Calculated properties

When YCuRh$_{2}$C [P4/mmm] is calculated with PET-OMat-S (machine-learned potential) (remark: without LO-TO splitting), the highest zone-center phonon is 439 cm-1. We ran vdW-DF3-opt2 on Au$_{3}$Ge [Pm$\bar{3}$m] (remark: without LO-TO splitting) and found that its highest zone-center phonon is 123 cm-1. When MnPt$_{2}$ [Immm] (in the unit cell of VPt$_{2}$) is calculated with HSE06 (remark: without LO-TO splitting), the highest zone-center phonon is 240 cm-1. We ran PET-MAD-S 1.6 (machine-learned potential) on In$_{2}$PBi [R3m] (in the unit cell of In$_{2}$PSb) (remark: without LO-TO splitting) and found that its highest zone-center phonon is 332 cm-1. We ran r²SCAN on Ni$_{2}$CuAl [P4/mmm] (remark: without LO-TO splitting) and found that its highest zone-center phonon is 331 cm-1. In experiments on CdGa2S4 (I-4), the highest zone-centre phonon is 363 cm⁻¹ (single crystal, room-temperature Raman). When CdGa$_{2}$S$_{4}$ [P$\bar{4}$2m] is calculated with PBEsol (remark: without LO-TO splitting), the highest zone-center phonon is 344 cm-1. As measured, unstrained BaO2 (I4/mmm) has a highest zone-centre phonon of 843 cm⁻¹ (powder, Raman). When BaO$_{2}$ [Cmcm] (-3.6% [010] uniaxial strain) is calculated with GAM (remark: without LO-TO splitting), the highest zone-center phonon is 835 cm-1. We ran PBEsol on Cd2MgSeTe2 [P3m1] (remark: without LO-TO splitting) and found that its highest zone-center phonon is 290 cm-1. We ran r²SCAN on Y$_{5}$AlN$_{6}$ [Cmmm] (in the unit cell of Sc$_{5}$AlN$_{6}$) (remark: without LO-TO splitting) and found that its highest zone-center phonon is 749 cm-1. We ran PBEsol on Hf2TiVN [P4/mmm] (remark: without LO-TO splitting) and found that its highest zone-center phonon is 667 cm-1. We ran HISS on Sc$_{2}$ZnIn [Fm$\bar{3}$m] (remark: without LO-TO splitting) and found that its highest zone-center phonon is 218 cm-1. We ran r2SCAN+D3(BJ) on Sb$_{2}$S$_{2}$Se [R$\bar{3}$m] (under an applied pressure of 1 GPa) (remark: without LO-TO splitting) and found that its highest zone-center phonon is 289 cm-1.